{"formula": "Ba2Tl2O5", "sg": "Ima2, No. 46", "xc": "r2SCAN+SOC", "volume per atom [Å^3/atom]": 18.2, "expt.": "Ba2Tl2O5 (Pnma): volume = 18.17 Å³/atom (diffraction)"}
{"formula": "Ag3In2", "sg": "P-3m1, No. 164", "xc": "HSE06", "remark": "doubtful: it includes the strain energy of another functional's geometry", "ΔHf [eV atom⁻¹]": -0.03}
{"formula": "In3Al3Sb2As4", "sg": "P3m1, No. 156", "case": "at 3 GPa", "xc": "HSE06", "calculated electronic band gap [eV]": 1.09}
{"formula": "Mo3Ag", "sg": "P2/m, No. 10", "xc": "HSE12s", "volume per atom [Å^3/atom]": 15.9}